Simulation summary

crystal & space group & case & experiment & theory & result \\
\hline
CdI2-type silicon disulfide & P$\bar{3}$m1, #164 & - & - & r2SCAN-L & theoretical smallest direct gap 2.192 eV \\
RbGaPH & P6$_3$mc, #186 & on the lattice of RbAlPH & - & mBEEF & theoretical smallest direct gap 2.218 eV \\
boron nitride & Fmm2, #42 & +4.5% shear strain between [001] and [100] & BN (hexagonal (layered), P63/mmc): smallest direct gap = 6.42 eV (film, 300 K, photocurrent excitation spectroscopy) & GFN1-xTB (tight binding) & theoretical smallest direct gap 3.856 eV \\
Cd3Zn3S2Se4 & P3m1 & - & - & HSE06 hybrid DFT & theoretical smallest direct gap 1.787 eV \\
B3 beryllium sulfide & - & +2% biaxial strain in the (111) plane, other dimensions held & - & GAM & theoretical smallest direct gap 5.658 eV \\
Pb$_3$ZnSTe$_2$Se & Pm, #6 & - & - & HSE03 & theoretical smallest direct gap 1.120 eV \\
barium zirconate & R$\bar{3}$c, #167 & - & BaZrO3 (cubic perovskite, Pm-3m): smallest direct gap = 4.86 eV (UV-visible transmittance) & HSE06 hybrid DFT & theoretical smallest direct gap 4.849 eV \\
Al5P2As3 & I-4m2 & -1% biaxial strain in the (110) plane & - & HSE06 hybrid DFT & theoretical smallest direct gap 2.149 eV \\
calcium orthostannate & Pbam, #55 & at 6 GPa & Ca2SnO4 (Pbam) at ambient pressure: band gap = 5.05 eV & DFT (PBEsol) & theoretical smallest direct gap 3.087 eV \\
half-Heusler TiPtGe & - & +0.75% uniaxial strain along [110] & - & evGW@r2SCAN & theoretical smallest direct gap 2.352 eV \\
CuInSiS$_4$ & I$\bar{4}$, #82 & - & - & revM06 & theoretical smallest direct gap 4.545 eV \\
TlSe-type InGaTe2 & I4/mcm & +1% biaxial strain in the (110) plane & - & LAK & theoretical smallest direct gap 0.262 eV \\
LaInSe$_2$ (lanthanum indium selenide) & R3m, #160 & - & - & HSE06 hybrid DFT & theoretical smallest direct gap 2.313 eV \\
LaAlCO & R-3m & - & - & RS-DDH & theoretical smallest direct gap 0.898 eV \\
B$_2$PSb & R3m, #160 & +1.5% uniaxial strain along [0001], other dimensions held & - & CAM-B3LYP & theoretical smallest direct gap 5.012 eV \\
Cs2ThBr5I & I4mm & +0.8% uniaxial strain along [100] & - & PBE0 & theoretical smallest direct gap 5.585 eV; energy relative to the unstrained cell 0.083 meV/atom; uniaxial stress, positive in tension 0.075 GPa \\
RbScTe$_2$ (rubidium scandium telluride) & P$\bar{3}$m1, #164 & - & - & HSE12s & theoretical smallest direct gap 2.035 eV \\
Sc$_4$In$_3$N$_7$ (scandium indium nitride) & R3m, #160 & - & - & vdW-DF3-opt2 & theoretical smallest direct gap 1.324 eV \\
Be$_2$Zn$_2$STe$_3$ & Pm, #6 & - & - & M06-SX & theoretical smallest direct gap 2.106 eV \\
CdN$_6$ (cadmium nitride) & C2, #5 & - & - & r2SCAN meta-GGA & theoretical smallest direct gap 2.750 eV \\
ordered In$_{0.5}$Ga$_{0.5}$N & I$\bar{4}$2d, #122 & +1% biaxial strain in the (001) plane, other dimensions held & In0.5Ga0.5N (alloy, wurtzite, P63mc): band gap = 1.75 eV (film, 295 K, optical absorption) & DFT (PBEsol) & theoretical smallest direct gap 0.336 eV \\
Si2CN4 & Aea2 & +0.75% shear strain between [001] and [100] & - & HSE06 hybrid DFT & theoretical smallest direct gap 5.825 eV \\
KSnS$_3$ (potassium tin sulfide) & P$\bar{1}$, #2 & -4.5% biaxial strain in the (001) plane, other dimensions held & - & RS-DDH & theoretical smallest direct gap 3.087 eV \\
CuZnHgBTe4 & I-4 & - & - & r2SCAN0 & theoretical smallest direct gap 1.921 eV \\
ordered Mg$_{0.5}$Cd$_{0.5}$Te & P$\bar{4}$m2, #115 & - & - & HSE06 hybrid DFT & theoretical smallest direct gap 2.305 eV \\
tetragonal YNbO4 & I41/a & +1.6% biaxial strain in the (001) plane & unstrained YNbO4 (C2/c): optical gap = 4.4 eV (luminescence excitation spectrum) & r2SCAN meta-GGA & theoretical smallest direct gap 4.436 eV \\
NaBC & P6$_3$/mmc, #194 & - & - & HSEsol & theoretical smallest direct gap 1.888 eV; median energy of the optical transitions 4.276 eV \\
Ba$_2$LaNbO$_6$ (barium lanthanum niobium oxide) & C2/m, #12 & - & - & AM05 & theoretical smallest direct gap 3.186 eV \\
Sc2S2Te & Immm & +3% biaxial strain in the (100) plane & - & r2SCAN meta-GGA & theoretical smallest direct gap 1.491 eV \\
herzenbergite (tin monosulfide) & - & - & smallest direct gap = 1.28 eV (orthorhombic puckered-layer (Pmcn), 300 K, polarized reflection/transmission) & PBE0-1/3 & theoretical smallest direct gap 2.774 eV \\
ordered Mg$_{0.6}$Hg$_{0.4}$Se & I$\bar{4}$m2, #119 & - & - & DFT (PBEsol) & theoretical smallest direct gap 0.566 eV \\
CsRb$_2$KH$_4$ (cesium rubidium potassium hydride) & P4/mmm, #123 & -4.5% biaxial strain in the (001) plane & - & DD-RSH-CAM & theoretical smallest direct gap 4.833 eV \\